Simulation summary

Task: estimate the GFN1-xTB (tight binding) result for CoNiSi4 in P4/mmm (-2.4% biaxial strain in the (001) plane).
Answer: average volume per atom 14 Å³ per atom

Task: estimate the PBE+U result for Ge2O9RbV3 in P6_3/mmc.
Answer: average volume per atom 15 Å³ per atom

Q: What does PET-OMat-S (machine-learned potential) give for Ge5N8Si in I-4?
A: The average volume per atom is 11 Å³ per atom.

Task: estimate the rSCAN result for O4SiSn in P2_1.
Answer: average volume per atom 18 Å³ per atom

Task: estimate the LDA+U result for O8Ti3Zr in C222 (+1.5% biaxial strain in the (010) plane).
Answer: average volume per atom 12 Å³ per atom

Q: What does DFT (PBE) give for O4TiZr in Pmma (-4.5% biaxial strain in the (001) plane)?
A: The average volume per atom is 13 Å³ per atom.

Task: estimate the PET-MAD-S 1.6 (machine-learned potential) result for cementite-type CNi3 (+2.4% uniaxial strain along [001]).
Answer: average volume per atom 9 Å³ per atom

Q: What does DFT (PBE) give for LiO4ScZn2 in P4/mmm?
A: The average volume per atom is 11 Å³ per atom.

Task: estimate the MACE-MPA-0 (machine-learned potential) result for BMn2Si in Pmn2_1.
Answer: average volume per atom 10 Å³ per atom

Q: What does r2SCAN meta-GGA give for N2Sr in I4/mmm?
A: The average volume per atom is 15 Å³ per atom.

Task: estimate the DFT (PBE) result for InN4ScY2 in R-3m (+3% biaxial strain in the (10-10) plane).
Answer: average volume per atom 14 Å³ per atom

Q: What does Stillinger-Weber (force field) give for zinc-blende CdSe?
A: The average volume per atom is 28 Å³ per atom.
As measured, CdSe (P63mc) has a volume of 28.05 Å³/atom (diffraction).

Q: What does DFT (PBE) give for AlAsIn2P2 in P3m1 (+1.5% biaxial strain in the (0001) plane)?
A: The average volume per atom is 26 Å³ per atom.

Q: What does DFT (PBEsol) give for BaHf2O6Sr in P4/mmm?
A: The average volume per atom is 14 Å³ per atom.

Task: estimate the DFT (PBEsol) result for Cu5In3O4 in C2.
Answer: average volume per atom 16 Å³ per atom

Task: estimate the DFT (PBEsol) result for Ni2MnGa in Fm-3m (-1.5% uniaxial strain along [111]).
Answer: average volume per atom 12 Å³ per atom

Task: estimate the optB88-vdW result for AlKMo2O8 in P-3m1.
Answer: average volume per atom 16 Å³ per atom

Q: What does DFT (PBEsol) give for Ca2O6SnZr in R3m?
A: The average volume per atom is 14 Å³ per atom.

Q: What does vdW-DF-cx give for MnAu2 in I4/mmm (+1.6% biaxial strain in the (001) plane)?
A: The average volume per atom is 16 Å³ per atom.

Q: What does Tersoff (force field) give for GeSi in P3m1 (+1.5% biaxial strain in the (0001) plane)?
A: The average volume per atom is 22 Å³ per atom.

Q: What does DFT-LDA give for B20 RuGe in P213?
A: The average volume per atom is 14 Å³ per atom.

Q: What does r2SCAN+rVV10 give for In2SeS in P-3m1?
A: The average volume per atom is 28 Å³ per atom.

Task: estimate the TPSS result for In in P6/mmm.
Answer: average volume per atom 27 Å³ per atom
In the lab, In (I4/mmm) shows a volume of 25.49 Å³/atom (diffraction).

Q: What does RPBE+SOC give for InN2Sc in P4/mmm (+1% uniaxial strain along [001])?
A: The average volume per atom is 13 Å³ per atom.

Q: What does DFT-LDA give for CdS8Zn7 in P3m1?
A: The average volume per atom is 20 Å³ per atom.

Task: estimate the PET-MAD-S 1.6 (machine-learned potential) result for thiospinel Co3S4 (+0.8% uniaxial strain along [001]).
Answer: average volume per atom 14 Å³ per atom
Measurements on unstrained Co3S4 (Fd-3m) find a volume of 14.84 Å³/atom (diffraction).

Q: What does PET-OMat-S (machine-learned potential) give for B2S2Te in I4_1md (at 3 GPa)?
A: The average volume per atom is 16 Å³ per atom.

Q: What does DFT (PBE) give for O6Sr2TiZr in P4mm?
A: The average volume per atom is 14 Å³ per atom.

Q: What does PET-MAD-S 1.6 (machine-learned potential) give for Al2GaInSe6 in R3 (-1% uniaxial strain along [11-20])?
A: The average volume per atom is 22 Å³ per atom.

Task: estimate the CHGNet 0.3.0 (machine-learned potential) result for cubic O3PbTi in Pm-3m.
Answer: average volume per atom 13 Å³ per atom
Experiment gives O3PbTi (P4mm) a volume of 12.67 Å³/atom (158 K, diffraction).

Q: What does DFT-LDA give for Cl2Li5PS4 in Amm2 (+1.5% uniaxial strain along [010])?
A: The average volume per atom is 17 Å³ per atom.

Q: What does EAM (force field) give for C15b Ni5Zr (-1.6% biaxial strain in the (111) plane)?
A: The average volume per atom is 12 Å³ per atom.